DFT results

r2SCAN+SOC run on tetragonal TaCu2Al (P4/mmm, #123) finished: formation energy from the elements = -0.1 eV/atom
SCAN+rVV10 run on monoclinic K4InBr2Cl3 (C2/m, #12) (remark: doubtful: it includes the strain energy of another functional's geometry) finished: formation energy from the elements = -1.9 eV/atom
r²SCAN run on CaTiSb2 (R3m) finished: formation energy from the elements = -0.8 eV/atom
PET-OMat-S (machine-learned potential) run on tetragonal Hf5Ru4Co (P4/mmm, #123) finished: formation energy from the elements = -0.7 eV/atom
r²SCAN run on rhombohedral Au2InSn (R3m, #160) (remark: doubtful: it includes the strain energy of another functional's geometry) finished: formation energy from the elements = -0.1 eV/atom
GGA-PBEsol run on Sr2LaRh (R3m) finished: formation energy from the elements = -0.3 eV/atom
SOGGA11 run on BaSrCuAsO (Pm) finished: formation energy from the elements = -1.3 eV/atom
MACE-MPA-0 (machine-learned potential) run on monoclinic Cd2SnO4 (C2/m, #12) finished: formation energy from the elements = -1.4 eV/atom
r²SCAN run on monoclinic NbO2 (P21/c, #14) finished: formation energy from the elements = -2.9 eV/atom; vs experimental value: NbO2 (I41/a): formation enthalpy = -796 kJ/mol, or -2.75 eV/atom (298 K, thermochemical tables)
GGA-PBEsol run on tetragonal Zr8CuNiGa2 (P422, #89) finished: formation energy from the elements = -0.3 eV/atom
GGA-PBEsol run on tetragonal Hf2TiRh3 (P4/mmm, #123) finished: formation energy from the elements = -0.8 eV/atom
BEEF-vdW run on orthorhombic Ag2Nb3Se6Te (Amm2, #38) (remark: doubtful: it includes the strain energy of another functional's geometry) finished: formation energy from the elements = -0.6 eV/atom